compound & space group & case & experiment & theory & remark & result \\
\hline
tetragonal ditellurium iodide (Te$_2$I) & P4/nmm & - & - & r2SCAN+rVV10 & - & single-layer E$_{vac}$ − E$_{VBM}$ (E$_{vac}$ − E$_F$ for a metal) 5.77 eV; vacuum-level shift from one side of a freestanding layer to the other 0.00 eV; calculated bulk-to-monolayer band-gap widening 0.00 eV; net magnetic moment per unit area of a freestanding monolayer 0 μB per nm² \\
orthorhombic BiSb$_3$Se$_6$ & Pmn2$_1$ & H$_\text{i}$ center & - & r2SCAN+rVV10, against HSE06's band edges & - & E$_C$ − E$_D$ 0.53 eV; H$_i$ acceptor level above the VBM 0.78 eV; ionisation energy of the defect's deepest level with respect to the closer band edge 0.53 eV \\
orthorhombic TlTaS$_3$ (thallium tantalum sulfide) & Pnma & - & - & r2SCAN+rVV10 & - & magnetic moment 0.0 μ_B/atom \\
monoclinic Cu$_5$Ge$_4$Li$_3$O$_{12}$ & P2/m & - & - & HSE06 & - & calculated band-gap energy 2.6 eV \\
Ba4Zn2SiSb3 & Cm & - & - & PBEsol & - & formation energy from the elements -0.7 eV per atom \\
orthorhombic BC$_3$Li(010) surface & Pmm2 & - & - & r2SCAN+rVV10 & - & γ$_{surf}$ 0.5 J m-2 \\
YAuSi & P63mc & - & volume = 20.03 Å³/atom (diffraction) & PBEsol & - & atomic volume 20 Å³ per atom \\
Ga9Al7O24 & R3 & - & - & r²SCAN & - & E$_b$ (hydrogenic donor) 39.56 meV; effective donor Bohr radius a$_D$ 14.8 angstrom; ε$_{static}$ (point-charge screening) 12.2 \\
BN: monolayer hexagonal BN with 3 Si added, structure 939117 & - & - & - & our DFT code (PBEsol) & - & energy relative to the initial configuration -6.71 eV \\
cubic In-Pb compound InPb$_3$ & Pm-3m & - & - & r2SCAN+rVV10 & - & crystal density 10.41 g/cm3; E$_{compound}$ − E$_{competing}$ phases 8 meV/atom; cohesive energy 2.98 eV per atom; electronic DOS g(E$_F$) 0.49 per eV per atom \\
Ge with 45% Si, doped with 10^17.8 cm⁻³ Al, grown at 600 °C with 10^−1 bar of hydrogen, annealed at 300 °C & - & - & - & VASP (PBEsol with hybrid band edges) & in holes, at the solubility limit & doping limit in cm⁻³ (log10) 19.19 \\
rhombohedral rubidium germanium trichloride (RbGeCl$_3$) & R3c & - & RbGeCl3 (P21/m): volume = 30.86 Å³/atom (diffraction) & r2SCAN+rVV10 & - & atomic volume 30 Å³ per atom \\